DFT results

| Crystal | Symmetry | System | Theory | Remark | Volume [Å³/atom] | experiment |
|---|---|---|---|---|---|---|
| TiIr2NbO8 (titanium iridium niobium oxide) | Imm2, No. 44 | - | GGA-PBEsol | - | 10.9 | - |
| LaLuO3 (lanthanum lutetium oxide) | P3m1, No. 156 | -0.8% uniaxial strain along [0001] | AM05 | - | 14.1 | - |
| Sr2ZrNbO6 (strontium zirconium niobium oxide) | I4/m, No. 87 | - | AM05 | - | 13.4 | - |
| InGaAlSb3 (indium gallium aluminum antimonide) | P3m1, No. 156 | - | PET-MAD-S 1.6 (machine-learned potential) | - | 31.1 | - |
| Si2GeO6 | C2 | - | GGA-PBE | - | 13.7 | - |
| Sr-Ag-Ga compound SrAg2Ga | R-3m, No. 166 | - | GGA-PBEsol | - | 23.7 | - |
| CdSnZnO3 (cadmium tin zinc oxide) | Pmm2, No. 25 | - | revTPSS | - | 17.2 | - |
| InGaAl2N4 (indium gallium aluminum nitride) | Pm, No. 6 | - | PET-OMat-S (machine-learned potential) | - | 12.1 | - |
| calcite-type zinc carbonate | - | - | LDA | - | 9.0 | volume = 9.39 Å³/atom (diffraction) |
| rhombohedral bismuth ferrite | R3c, No. 161 | -1% biaxial strain in the (10-10) plane | GGA-PBE | not the ground state | 12.3 | unstrained BiFeO3 (R3c): volume = 12.36 Å³/atom (296 K, diffraction) |
| stannite copper zinc germanium selenide | - | +3% biaxial strain in the (001) plane | MACE-MPA-0 (machine-learned potential) | - | 23.0 | unstrained Cu2ZnGeSe4 (I-42m): volume = 21.73 Å³/atom (diffraction) |
| MgTiNi2Bi2 | R3m | +1% biaxial strain in the (0001) plane | GGA-PBEsol | - | 19.0 | - |
| wurtzite aluminum antimonide | - | - | r2SCAN+D3(BJ) | - | 29.0 | AlSb (F-43m): volume = 28.86 Å³/atom (diffraction) |
| TiS2 (titanium disulfide) | P-3m1, No. 164 | +3% biaxial strain in the (0001) plane | LDA | - | 18.2 | unstrained TiS2 (P-3m1): volume = 18.96 Å³/atom (diffraction) |
| MnP-type NiSi | Pnma | at 2 GPa | r²SCAN | - | 11.8 | NiSi (Pnma) at ambient pressure: volume = 12.09 Å³/atom (diffraction) |
| orthorhombic GeS | Pnma | -2.4% biaxial strain in the (100) plane | rev-vdW-DF2 | - | 20.0 | unstrained GeS (Pnma): volume = 20.48 Å³/atom (diffraction) |